Calculated properties

| formula | symmetry | case | lab value | method | remark | result |
|---|---|---|---|---|---|---|
| C5Hf4W | R-3m | - | - | MACE-MPA-0 (machine-learned potential) | - | bulk modulus 312 GPa |
| AlIr | R-3m | on the lattice of AlCu | - | r2SCAN | - | computed band gap 0.00 eV |
| Ge2NbSi2W | P4mm | - | - | PBEsol | - | density of states within about 0.2 eV of the Fermi level 0.274 states/eV per atom |
| alpha-zirconium | - | - | C44 32 GPa (hcp, single crystal, 298 K), Poisson's ratio 0.34 (polycrystal, 295 K), longitudinal speed of sound 4.65 km/s (polycrystal, 293 K), transverse speed of sound 2.25 km/s (polycrystal, 293 K), Debye temperature 290 K (calorimetric, limit T to 0 K) | EAM (force field) | - | elastic constant C44 30.61 GPa; Poisson's ratio (Hill average) 0.356; longitudinal speed of sound in a polycrystal 4.599 km/s; transverse speed of sound in a polycrystal 2.172 km/s; elastic Debye temperature 255.2 K |
| spinel iron orthotitanate | Fd-3m | - | Fe2TiO4 (phase not stated): ordered moment 4.2 μB (for Fe, 4.2 K) | r2SCAN | - | density of states within about 0.4 eV of the Fermi level 0.434 states/eV per atom; spin polarisation near the Fermi level -100 %; largest spin moment on one atom 3.645 μB |
| CrTiCN | R3m | - | - | PET-OMat-S (machine-learned potential) | without LO-TO splitting | highest zone-center phonon 667 cm⁻¹ |
| CHfN2Nb2 | P3m1 | +2.25% shear strain between [1-100] and [0001] | - | r2SCAN | - | density of states within about 0.2 eV of the Fermi level 0.393 states/eV per atom; energy relative to the unstrained cell 3.879 meV/atom; shear stress 4.766 GPa |
| Ge2TiZr | Cmmm | at 5 GPa | - | LDA | doubtful | mean Fermi velocity 3.478 10⁵ m/s |
| GeSi9 | R3m | - | - | r²SCAN+rVV10 | - | hole mass (harmonic mean over directions) 0.210 m_e |
| alpha-silicon nitride | P31c | - | highest zone-centre phonon 1034 cm⁻¹ (powder, Raman spectroscopy at room temperature) | PBEsol | without LO-TO splitting | highest zone-center phonon 1013 cm⁻¹ |
| MoN2Ti | P6_3/mmc | - | - | PBEsol | - | formation energy -1.17 eV per atom |
| NbP | I41md | - | bulk modulus 207 GPa (synchrotron XRD in a diamond anvil cell) | PBEsol | - | bulk modulus 203 GPa |